DFT results

Compound & Space group & Functional & Cell volume per atom [Å³ per atom] & experiment \\
\hline
MgAl2HfN4 & R-3m & r²SCAN & 11.1 & - \\
Tb2MgNi9Zn3B3 & P6/mmm & r²SCAN & 12.4 & - \\
Y5TaWO12 & C2 & HSE06 & 13.3 & - \\
Y5Pd14 & P4/m & r²SCAN & 17.9 & - \\
Li2Ba2Mg2Al2GeSiN8 & P-4 & r²SCAN & 12.6 & - \\
Rb2Co3Ga13 & Amm2 & r²SCAN+rVV10 & 19.3 & - \\
Cs3CaSn2Br9 & Ima2 & r²SCAN+rVV10 & 37.4 & - \\
Na2InGaGe4N8 & P1 & r²SCAN+rVV10 & 12.3 & - \\
LiNb8O11 & P-3m1 & r²SCAN & 12.7 & - \\
MgCd4O5 & I4/mmm & r²SCAN+rVV10 & 12.3 & - \\
Ta4S9 & R3m & r²SCAN+rVV10 & 22.6 & - \\
K2ZnZrSeS3 & Cm & r²SCAN & 24.3 & - \\
Cu7O4 & R-3m & r²SCAN & 13.4 & - \\
Ca2SeS & R-3m & r²SCAN+rVV10 & 24.4 & - \\
Be2SnSiAs4 & I-4 & r²SCAN & 20.6 & - \\
ZnUO4 & Pbcn & r²SCAN & 12.5 & - \\
CeSbSe & P4/nmm & r²SCAN & 27.2 & - \\
Mg3Mo7O24 & R-3c & r²SCAN+U & 16.0 & - \\
La3Ga2Se7 & P21 & r²SCAN+rVV10 & 26.2 & - \\
CaSc2O4 & Fd-3m & PBEsol & 13.1 & CaSc2O4 (Pnma): volume 12.20 Å³/atom (diffraction) \\
Cs2PrTe2I & P-3m1 & r²SCAN+rVV10 & 45.3 & - \\
TaMo4Ga & Cmmm & r²SCAN & 15.8 & - \\
Y7Co6Al5 & C2/m & r²SCAN & 19.1 & - \\
MnPdTeO6 & P-31c & HSE06 & 11.7 & - \\